Calculated properties

## cubic perovskite yttrium orthoaluminate
GGA-PBEsol results
average electron effective mass: 0.45 m_e

## Fe3CoPt4Ni4 (Pmm2)
GGA-PBEsol results
remark: doubtful: it includes the strain energy of another functional's geometry
formation enthalpy: -0.13 eV atom⁻¹

## Lu2O3 (R-3)
AM05 results
atomic volume: 13.9 Å³/atom
measured: Lu2O3 (I213): volume 13.94 Å³/atom (diffraction)

## antifluorite K2O (Fm-3m)
GW (G0W0 from LDA) results
calculated smallest valence-to-conduction band gap at the same k-point: 4.062 eV

## silica (P6$_3$22, No. 182)
GGA-PBEsol results
lattice constant a: 5.056 Å
cell parameter along the c axis: 8.650 Å
density ρ: 2.084 g/cm^3
average nearest-neighbour interatomic distance: 1.624 Å
d$_{min}$(Si–any atom): 1.618 Å
measured: a = 5.01 Å (β-tridymite (intermediate)); SiO2 (tridymite, orthorhombic): density 2.27 g/cm³

## Ti$_2$V$_2$CN (Pm, No. 6)
GGA-PBE results
mean distance d$_{avg}$ of the 3 nearest atoms from the V site: 2.013 Å

## Ge$_3$Si (P$\bar{4}$m2, No. 115), under uniaxial strain of +2% in the [001] direction
GGA-PBEsol results
atomic volume: 22.4 Å³/atom

## W3MoO12 (P4mm), -1.6% biaxial strain in the (001) plane
PET-OMat-S (machine-learned potential) results
atomic volume: 14.1 Å³/atom

## AlGa$_5$As$_6$ (P31m, No. 157)
DFT-LDA results
atomic volume: 22.2 Å³/atom

## Pb$_3$NaCs$_2$I$_9$ (P$\bar{3}$m1, No. 164)
GGA-PBE results
atomic volume: 51.9 Å³/atom

## KAl2Ga (F-43m), on the lattice of KIn2Ga
GGA-PBE results
calculated E$_g$: 0.00 eV

## Co9Ag (Amm2)
EAM (force field) results
lowest Γ-point phonon frequency excluding acoustic modes (imaginary reported as negative): 119.3 cm-1

## ZnCoTe$_2$ (P$\bar{4}$m2, No. 115), +1.5% biaxial strain parallel to (001)
r²SCAN results
maximum spin magnetic moment on a single atom: 2.100 μB

## TaVO$_4$ (I$\bar{4}$m2, No. 119)
LAK results
calculated E$_g$: 0.00 eV

## BaZrPb2Se7 (Imma)
GGA-PBEsol results
maximum first-shell bond length around selenium: 3.170 Å

## TiZrGe$_2$ (P4/mmm, No. 123)
GGA-PBE results
lowest Γ-point phonon frequency excluding acoustic modes (imaginary reported as negative): 89.71 cm-1

## AlGa$_3$PAs$_3$ (Amm2, No. 38)
GGA-PBE results
atomic volume: 22.9 Å³/atom

## wurtzite gallium phosphide
GGA-PBEsol results
remark: without LO-TO splitting
maximum zone-center phonon frequency (no LO-TO splitting): 366 cm-1
measured: GaP (zincblende, F-43m): highest zone-centre phonon 365 cm⁻¹ (quoted experimental phonon frequency)

## rhombohedral BiFeO3 (R3c), -3% uniaxial strain along [1-100]
CHGNet 0.3.0 (machine-learned potential) results
atomic volume: 12.7 Å³/atom
measured: unstrained BiFeO3 (R3c): volume 12.48 Å³/atom (diffraction)

## MgPt$_6$Li (P4/mmm, No. 123)
GGA-PBE results
calculated E$_g$: 0.00 eV

## In$_2$BiScO$_6$ (P$\bar{3}$m1, No. 164)
GGA-PBEsol results
formation enthalpy: -1.94 eV atom⁻¹

## Nb$_2$FeNaO$_6$ (P4/mmm, No. 123), at a pressure of 10 GPa
PET-OMat-S (machine-learned potential) results
atomic volume: 12.2 Å³/atom

## Na2MnCoAs2 (P-4m2)
MACE-MPA-0 (machine-learned potential) results
bulk modulus B$_0$: 31 GPa

## Al$_3$Ga$_5$Se$_6$S$_2$ (P3m1, No. 156)
PBE+D3(BJ) results
atomic volume: 23.8 Å³/atom

## C15 Rh$_2$Ca, at a pressure of 5 GPa
GGA-PBEsol results
density of states N(E) averaged over approximately E$_F$ ± 0.2 eV: 1.017 states/eV per atom

## GeZrO$_4$ (R$\bar{3}$m, No. 166)
MACE-MPA-0+D3(BJ) (machine-learned potential) results
remark: doubtful: it relaxed to a cell whose proportions differ from the given one's by over 8%
bulk modulus B$_0$: 221 GPa
measured: GeZrO4 (I41/a): bulk modulus 238 GPa (high-pressure angle-dispersive powder X-ray diffraction)

## GaCdNi$_4$Mn$_2$ (R$\bar{3}$m, No. 166), lattice parameters set to Mn$_2$Ni$_4$InGa values
GGA-PBEsol results
net spin moment: 1.04 μB per atom

## cubic BTO, +3% biaxial strain parallel to (001)
HSE results
calculated E$_g$: 2.86 eV
measured: unstrained BaTiO3 (Pm-3m): band gap 3.41 eV (thermal gap from high-temperature equilibrium conductivity (above 600 C), conductivity minimum vs PO2)

## rutile-type nickel(II) fluoride
PBEsol+U results
net spin moment: 0.00 μB per atom

## SiGe (Cm), +2.25% shear strain between [001] and [010]
GGA-PBEsol results
strain energy: 1.446 meV/atom
shearing stress: 0.953 GPa

## AlGaInSb$_3$ (P3m1, No. 156), +3.6% strain along the [11$\bar{2}$0] axis, no transverse cell relaxation
MACE-MPA-0 (machine-learned potential) results
strain energy: 9.655 meV/atom
stress along the uniaxial loading direction (positive for tension): 2.601 GPa

## CoNiGe2Si2 (R-3m), +3.38% shear strain between [1-100] and [0001]
PET-OMat-S (machine-learned potential) results
strain energy: 2.021 meV/atom
shearing stress: 1.362 GPa